Calculated properties

| Formula | Space group | Theory | Result | expt. |
|---|---|---|---|---|
| PrAuGe | #186 | r²SCAN | real part of the dielectric constant at a wavelength of 633 nm -4.8; ε″(633 nm) 19 | - |
| CaCuAs$_{2}$ | #63 | r²SCAN | cell volume per atom 19.8 Å3/atom | - |
| hafnium(IV) oxide | #29 | r²SCAN | bulk-to-shear modulus ratio 1.87; compressional wave velocity 6.03 km s⁻¹; transverse sound velocity 3.37 km s⁻¹; mean sound speed 3.75 km s⁻¹; θ$_{D}$ 500 K; minimum lattice thermal conductivity κ$_{min}$ 1.4 W m⁻¹ K⁻¹ | HfO2 (P21/c): Debye temperature 484 K (polycrystal, from elastic constants, from sonic-resonance elastic moduli) |
| Zn2GaAl6 | C2/m | r²SCAN | Ga–Al nearest-neighbor distance 2.62 Å; Zn–Al nearest-neighbor distance 2.67 Å | - |
| NiH3IO6·6H2O | Pc | r²SCAN+rVV10 | number of 3d electrons per nickel atom in filled states 8.2; occupied Ni 3d band center relative to the valence band maximum -1.08 eV; number of 1s electrons per hydrogen atom in filled states 0.3; occupied H 1s band center relative to the valence band maximum -7.68 eV; number of 5p electrons per iodine atom in filled states 1.5; occupied I 5p band center relative to the valence band maximum -7.35 eV | - |
| Mn$_{2}$Pd$_{3}$CuIn$_{2}$ | #160 | r²SCAN | EFG V$_{zz}$ (Cu) 0.28 ×10²¹ V/m²; quadrupole asymmetry parameter for copper 0.00; Cu quadrupolar coupling magnitude 1.51 MHz; position of the highest-frequency peak in the copper NQR spectrum 0.753 MHz | - |
| La$_{2}$Mo$_{2}$O$_{7}$ | #88 | HSE | max. abs. magnetic moment per Mo atom (within atomic spheres) 1.15 Bohr magnetons | - |
| SrLaPt$_{2}$Ga$_{2}$ | #164 | r²SCAN | number of 5d electrons per lanthanum atom in filled states 2.1; centre of gravity of the occupied La 5d states with respect to the Fermi energy -2.86 eV; number of 4f electrons per lanthanum atom in filled states 0.2; centre of gravity of the occupied La 4f states with respect to the Fermi energy -2.19 eV; number of 5d electrons per platinum atom in filled states 9.0; centre of gravity of the occupied Pt 5d states with respect to the Fermi energy -3.41 eV | - |
| Ti6CoGe2 | P-62m | r²SCAN | bulk modulus 139 GPa | - |
| ordered Ca$_{3}$As$_{1.5}$P$_{0.5}$ | #14 | r²SCAN+rVV10 | bulk modulus 43 GPa | - |
| FrPu2Cl7 | Cmmm | r²SCAN+U | average Fr Bader charge 0.92 e; average Pu Bader charge 2.10 e; average Cl Bader charge -0.73 e | - |
| Al2GeSe4 | Cccm | r²SCAN | formation energy relative to the convex hull 119 meV/atom; cohesion energy 3.69 eV per atom; crystal density 4.34 g/cm^3 | - |